Computed values

W2NbGe2 in P4/mbm, on the lattice of Hf2NbGe2 | DFT-HSE06 | D(E) averaged from about 0.2 eV below to about 0.2 eV above EF: 0.671 states/eV per atom
1T-HfSe2 in P-3m1, [1-100] axis strained uniaxially by +1.5% | r²SCAN+rVV10 | calculated energy gap: 0.80 eV [lab value: unstrained HfSe2 (P-3m1): band gap = 1.1 eV]
SrMnSn in P4/nmm, under 1 GPa | DFT-PBEsol | calculated energy gap: 0.00 eV
PdGeS2Se in C2/m, biaxially strained by -0.75% in the (010) plane | rev-vdW-DF2 | volume per atom: 22.2 Å³ per atom
K2HfPoO6 in Fm-3m | DSH | calculated Eg (direct): 3.126 eV
MnN in I4/mmm, +2% biaxial strain in the (100) plane, other dimensions held | DFT (LDA) | magnetic moment: 0.00 μB/atom
Mg6SeS2Te3 in P31m, biaxially strained by +1% in the (0001) plane | MACE-MPA-0+D3(BJ) (machine-learned potential) | strain energy per atom: 1.367 meV atom⁻¹ | mean in-plane normal stress in the tension-positive convention: 0.780 GPa
SiCl3 in R-3, +1.5% shear strain between [1-100] and [11-20] | r²SCAN+D3(BJ) (remark: doubtful) | conduction-band effective mass: 1.43 m_e
GdCu2P2 in I4/mmm | DFT-r2SCAN | D(E) averaged from about 0.2 eV below to about 0.2 eV above EF: 0.302 states/eV per atom | near-EF spin polarization: 3.69 % | largest local spin magnetic moment μ_spin: 6.783 μB
VIr4Co3 in I4/mmm | PET-OMat-S (machine-learned potential) | Voigt–Reuss–Hill shear modulus: 155.7 GPa | Young's modulus (Voigt–Reuss–Hill average): 383.1 GPa | elastic tensor component C11: 377.2 GPa | elastic tensor component C12: 151.1 GPa | elastic tensor component C13: 174.3 GPa | elastic tensor component C33: 380.1 GPa
K2MoOCl5 in I4mm, [100] axis strained uniaxially by -3% | WC | magnetic moment: 0.11 μB/atom
AgCu2AsSe4 in I-42m, at the lattice parameters of AgCu2SbSe4 | SevenNet-l3i5 (machine-learned potential) | Voigt–Reuss–Hill shear modulus: 12.35 GPa | Young's modulus (Voigt–Reuss–Hill average): 33.74 GPa | elastic tensor component C11: 55.00 GPa | elastic tensor component C12: 37.77 GPa | elastic tensor component C13: 35.33 GPa | elastic tensor component C33: 52.79 GPa
GeP2O6F2 in P-3 | optPBE-vdW (remark: doubtful: it includes the strain energy of another functional's geometry) | formation energy from the elements: -2.24 eV atom⁻¹
Ba8LaYSe10 in P4 | DFT-r2SCAN | density: 5.160 g cm⁻³ | average nearest-neighbor distance: 3.100 Å | length of lattice vector a: 10.22 Å | c-axis length: 6.515 Å | mean distance between the Se site and its first-shell neighbors: 3.203 Å
CrIrTe in Cmcm | r²SCAN+rVV10 | optical reflectance for 589 nm light: 55.31 % | 589 nm refractive index: 4.906 | Im(ñ) at 589 nm: 3.006 | 193 nm refractive index: 1.543 | Im(ñ) at 193 nm: 1.896
Cd3Zn2Te5 in R3m | WC | formation energy from the elements: -0.29 eV atom⁻¹